DFT results

PET-OMat-S (machine-learned potential) run on Ni₃PtGe₄ (space group Pm, monoclinic) finished: ΔE_f = -0.33 eV per atom
r²SCAN run on HgPbS₂ (space group R3m, rhombohedral) (remark: doubtful: it includes the strain energy of another functional's geometry) finished: ΔE_f = -0.31 eV per atom
PBEsol run on CGeSi (space group Imma, orthorhombic) finished: ΔE_f = 0.68 eV per atom
PBEsol run on HfZr3S8 (space group P-42m) (remark: doubtful: it includes the strain energy of another functional's geometry) finished: ΔE_f = -1.42 eV per atom
PBE run on Al2NP (space group P3m1) finished: ΔE_f = -0.68 eV per atom
PBE run on VTiPb₂S₆ (space group Pmm2, orthorhombic) (remark: doubtful: it includes the strain energy of another functional's geometry) finished: ΔE_f = -0.67 eV per atom
PET-OMat-S (machine-learned potential) run on antiperovskite ZnNi₃N finished: ΔE_f = -0.17 eV per atom
PBEsol run on NbTa (space group R-3m) finished: ΔE_f = 0.31 eV per atom
PBE run on PbCdTe₂ (space group P4̄m2, tetragonal) finished: ΔE_f = -0.31 eV per atom
PBEsol run on Zn₂La (space group Imma, orthorhombic) finished: ΔE_f = -0.35 eV per atom [experiment: formation enthalpy -101 kJ/mol (give or take 0.061, at 298 K, by solution calorimetry in tin)]
PBE run on cubic perovskite BaRuO3 (space group Pm-3m) finished: ΔE_f = -1.74 eV per atom
PBEsol run on Al₃GaSb₄ (space group Pmm2, orthorhombic) finished: ΔE_f = 0.13 eV per atom
PBEsol run on ReMoS₄ (space group P6̄m2, hexagonal) (remark: doubtful: it includes the strain energy of another functional's geometry) finished: ΔE_f = -0.66 eV per atom
RPBE run on L12 AgPt₃ (remark: doubtful: it includes the strain energy of another functional's geometry) finished: ΔE_f = 0.07 eV per atom
WC run on titanium orthosilicate (TiSiO₄) (space group C2, monoclinic) (remark: doubtful: it includes the strain energy of another functional's geometry) finished: ΔE_f = -2.88 eV per atom
SevenNet-l3i5+D3(BJ) (machine-learned potential) run on Ge₃TiO₈ (space group C2/m, monoclinic) finished: ΔE_f = -2.03 eV per atom
r2SCAN+SOC run on Hf₃Ge₂ (space group P6₃/mmc, hexagonal) (remark: doubtful: it includes the strain energy of another functional's geometry) finished: ΔE_f = -0.15 eV per atom
PBE run on Y₂Sc₃N₅ (space group Immm, orthorhombic) (remark: doubtful: it includes the strain energy of another functional's geometry) finished: ΔE_f = -1.78 eV per atom
PBEsol run on TaAlTe₄ (space group P6̄m2, hexagonal) (remark: doubtful: it includes the strain energy of another functional's geometry) finished: ΔE_f = -0.16 eV per atom
LDA run on MoNbN₂ (space group P3̄m1, trigonal) finished: ΔE_f = -1.36 eV per atom
PBE+D3 run on Al₃GaO₆ (space group R32, rhombohedral), R32-type order, 38% pairs of dissimilar atoms (remark: doubtful: it includes the strain energy of another functional's geometry) finished: ΔE_f = -2.77 eV per atom
MS2 run on Al6TeO12 (space group R-3) (remark: doubtful: it includes the strain energy of another functional's geometry) finished: ΔE_f = -2.58 eV per atom
PBEsol run on Ge₂BiSbSe₅ (space group Cm, monoclinic) finished: ΔE_f = -0.24 eV per atom
rev-vdW-DF2 run on Cu₅Ni₄Pt (space group P4/mmm, tetragonal) finished: ΔE_f = 0.04 eV per atom
PBE run on Mo₂SiN (space group P4/mmm, tetragonal) finished: ΔE_f = 0.52 eV per atom
MACE-MPA-0 (machine-learned potential) run on Cu₂NiCo₂ (space group Imm2, orthorhombic) finished: ΔE_f = 0.12 eV per atom
SevenNet-0 (machine-learned potential) run on BaSnO2S (space group P4/mmm) finished: ΔE_f = -1.64 eV per atom
PBE run on Al₃Fe₄Nd₂C₃ (space group Cmcm, orthorhombic) finished: ΔE_f = -0.16 eV per atom
LDA run on Pb5S3Te2 (space group I-4m2) (remark: doubtful: it includes the strain energy of another functional's geometry) finished: ΔE_f = -0.18 eV per atom
PET-OMAD-S (machine-learned potential) run on CsCl-type tin antimonide (space group Pm3̄m, cubic) finished: ΔE_f = 0.07 eV per atom
PBEsol run on InScYN₃ (space group P3̄m1, trigonal), P3̄m1-type order, 0% pairs of dissimilar atoms finished: ΔE_f = -1.25 eV per atom
PBE run on HgCd₆Te₇ (space group R3m, rhombohedral) finished: ΔE_f = -0.42 eV per atom